Q: What does DFT (PBEsol) give for SnSi6C (space group Pm, no. 6)?
A: The incompressibility is 95 GPa.

Task: estimate the DFT (r2SCAN) result for YLiSTe (space group R-3m, no. 166).
Answer: electron effective mass m* 1.24 m0

Task: estimate the hybrid DFT (HSE06) result for Ba2SrIn2O6 (space group C2/m, no. 12).
Answer: calculated direct band gap 3.120 eV

Task: estimate the optB86b-vdW result for NbIrCo (space group P63/mmc, no. 194).
Answer: N(E) within ~0.2 eV of E_F 0.815 states/eV per atom

Q: What does DFT (PBEsol) give for ordered Sr0.5Ba0.5S0.5Se0.5 (space group R3m, no. 160)?
A: The calculated direct band gap is 2.302 eV.

Q: What does DFT (r2SCAN) give for CaLaRhPd (space group C2, no. 5)?
A: The calculated band gap E_g is 0.0 eV.

Task: estimate the DFT (r2SCAN) result for L12 Pt3Ni (space group Pm-3m, no. 221).
Answer: max. atomic spin moment m_s 1.032 μB

Task: estimate the DFT (PBEsol) result for Sc2MoAl2Ga (space group C2/m) (+3.6% shear strain between [010] and [100]).
Answer: N(E) within ~0.2 eV of E_F 0.772 states/eV per atom, strain energy E_s 5.924 meV/atom and τ 3.019 GPa

Q: What does DFT (PBEsol) give for ordered YSc0.5In0.5N2 (space group Cmmm, no. 65)?
A: The lowest Γ-point phonon frequency excluding acoustic modes (imaginary reported as negative) is 87.37 1/cm.

Q: What does SCAN+rVV10 give for LuSi2NbO8 (space group I-4, no. 82) (remark: doubtful: it includes the strain energy of another functional's geometry)?
A: The E_f is -3.2 eV/atom.

As measured, unstrained RbCdCl3 (Pnma) has a volume of 26.90 Å³/atom (diffraction).
Q: What does DFT (PBEsol) give for RbCdCl3 (space group P63/mmc, no. 194) (-1.5% (10-10) biaxial strain)?
A: The cell volume per atom is 28 Å³ per atom.

Q: What does r²SCAN+D4+SOC give for Mg2CuAlSe4 (space group I-42m, no. 121) (-1.5% (100) biaxial strain)?
A: The strain energy E_s is 2.124 meV/atom and the avg. in-plane stress (+ = tension) is -0.970 GPa.

Task: estimate the HSE06+D3(BJ) result for Sn2HfSiS2Se6 (space group Cm, no. 8).
Answer: calculated band gap E_g 1.0 eV

Task: estimate the hybrid DFT (HSE06) result for TaNi2Si2 (space group I4/mmm) (on the lattice of HfNi2Si2) (remark: without LO-TO splitting).
Answer: highest optical phonon frequency at Γ 524 1/cm

Task: estimate the WC result for Au (under uniaxial strain of +3% in the [001] direction, other dimensions fixed).
Answer: bulk resistivity × MFP, basal plane 8.588 10⁻¹⁶ Ω m², ρλ along the c-axis 8.500 10⁻¹⁶ Ω m², strain energy E_s 7.815 meV/atom and σ (uniaxial, tension positive) 5.182 GPa

Q: What does DFT (PBEsol) give for AgMg2GaSe4 (space group I-42m)?
A: The direction-averaged n(0) is 2.550.

Q: What does revTPSS give for SrCaPt3Zn (space group R3m, no. 160)?
A: The calculated band gap E_g is 0.0 eV.

Q: What does DFT (r2SCAN) give for kesterite Ag2ZnSnTe4?
A: The length of lattice vector a is 6.429 angstrom, the c lattice constant is 12.46 angstrom, the mass per unit volume is 5.869 g/cm³, the mean nearest-neighbor separation is 2.704 angstrom, the distance from tellurium to the closest atom in its first coordination shell is 2.652 angstrom and the largest Te–ligand distance in the first coordination shell is 2.798 angstrom.

Experiment gives unstrained SiS2 (I-42d) a volume of 21.34 Å³/atom (diffraction).
Q: What does HSE06+D3 give for HP1-SiS2 (space group P21/c) (+1.6% uniaxial strain along [010])?
A: The cell volume per atom is 24 Å³ per atom.

Q: What does PET-OMat-S (machine-learned potential) give for Fe3CoNi2Ge2 (space group Fmmm, no. 69)?
A: The incompressibility is 147 GPa.

Q: What does hybrid DFT (HSE06) give for Ca3GeO (space group Imma, no. 74)?
A: The maximum zone-centre vibrational frequency of the computational cell is 382.1 1/cm.

Q: What does hybrid DFT (HSE06) give for ordered In0.5Al0.25Ga0.25Se (space group C2, no. 5) (remark: doubtful: it includes the strain energy of another functional's geometry)?
A: The E_f is -0.7 eV/atom.

Task: estimate the DFT (PBEsol) result for CrRh2Sn (space group I4/mmm).
Answer: net magnetic moment μ 0.0 μB per atom

Task: estimate the GW (G0W0@r²SCAN) result for Al5P3As2 (space group Imm2) (at 2 GPa).
Answer: calculated band gap E_g 2.1 eV